Computed values

VTaO5 (space group Cmmm), at 3 GPa; r2SCAN; average volume per atom: 16.7 A^3/atom; vs experimental value: VTaO5 (Pnma) at ambient pressure: volume = 16.19 Å³/atom (diffraction)
InB5P6 (space group Cm); PET-OMat-S (machine-learned potential); average volume per atom: 13.8 A^3/atom
RhW (space group P4/mmm); PBE; average volume per atom: 14.9 A^3/atom
Ga3In4P7 (space group R3m); PET-MAD-S 1.6 (machine-learned potential); average volume per atom: 23.3 A^3/atom
lacunar spinel AlMo4S8 (space group F-43m), at 4.5 GPa; SevenNet-l3i5 (machine-learned potential); average volume per atom: 17.3 A^3/atom; vs experimental value: AlMo4S8 (F-43m) at ambient pressure: volume = 17.65 Å³/atom (diffraction)
rock-salt ScS (space group Fm-3m), -1.5% biaxial strain in the (110) plane; PET-OMAD-S (machine-learned potential); average volume per atom: 16.7 A^3/atom; vs experimental value: unstrained ScS (Fm-3m): volume = 17.23 Å³/atom (diffraction)
B1 cadmium monoxide; LDA; average volume per atom: 12.4 A^3/atom; vs experimental value: volume = 12.95 Å³/atom (diffraction)
InAlSc6N8 (space group P2/m), +1% uniaxial strain along [010]; PBE; average volume per atom: 11.4 A^3/atom